DFT results

| Compound | Space group | Method | Remark | Top optical phonon [cm-1] | experiment |
|---|---|---|---|---|---|
| HBO2 (metaboric acid) | Cc | r²SCAN | without LO-TO splitting | 3270 | - |
| Hf3Ni3Sb4 | I-43d | r²SCAN | without LO-TO splitting | 283 | - |
| delafossite copper scandium oxide | R-3m | r²SCANh | without LO-TO splitting | 710 | - |
| PtSe2 (platinum diselenide) | R-3m | HSE06+D3 | without LO-TO splitting | 243 | - |
| BeW3O7 | P63 | r²SCANh | without LO-TO splitting | 973 | - |
| Zr3SnO8 | I-42m | r²SCAN | without LO-TO splitting | 717 | - |
| ordered Zr0.75Ti0.25NbO3N | P1 | HSE | without LO-TO splitting | 856 | - |
| CsPr2LuI2O12 | R-3 | r²SCAN0 | without LO-TO splitting | 802 | - |
| CsNaCaI3Br | Pnma | r²SCAN | without LO-TO splitting | 205 | - |
| ZnTeO3 (zinc tellurite) | Pnma | r²SCANh | without LO-TO splitting | 733 | - |
| CaCo3Ti4O12 | R3 | r²SCAN+U | without LO-TO splitting | 762 | - |
| SiC (silicon carbide) | Pa-3 | r²SCANh | without LO-TO splitting | 918 | SiC (3-layer polytype, F-43m): highest zone-centre phonon = 795 cm⁻¹ (Raman) |
| BeCl2 (beryllium chloride) | I-43m | PBE0 | without LO-TO splitting | 623 | - |
| Ba3ZrS5 | P4/mmm | r²SCAN+rVV10 | without LO-TO splitting | 404 | - |
| Hg8Mo3O13 | P-1 | r²SCAN+rVV10 | without LO-TO splitting | 894 | - |
| AlTa2O6 | P4_2/mnm | r²SCAN | without LO-TO splitting | 834 | - |
| CaTa3ON5 | P3_1 | HSE | without LO-TO splitting | 925 | - |
| Mn5Ti3GeO18 | Cm | PBEsol+U | without LO-TO splitting | 793 | - |
| BeGa2ThN4 | P3_121 | r²SCAN | without LO-TO splitting | 771 | - |
| TaVO5 | Cc | r²SCAN+U+rVV10 | without LO-TO splitting | 974 | - |
| RbTlEr4Ta2W4O24 | P2 | PBE0 | without LO-TO splitting | 1001 | - |
| Na5Mn2GaF12 | P-1 | r²SCAN+U | without LO-TO splitting | 532 | - |
| CdTiO3 (cadmium titanate) | Pmc2_1 | r²SCANh | without LO-TO splitting | 803 | CdTiO3 (R-3): highest zone-centre phonon = 694 cm⁻¹ (powder, Raman spectroscopy) |
| KGaTe2 | I4/mcm | r²SCAN+rVV10 | without LO-TO splitting | 229 | - |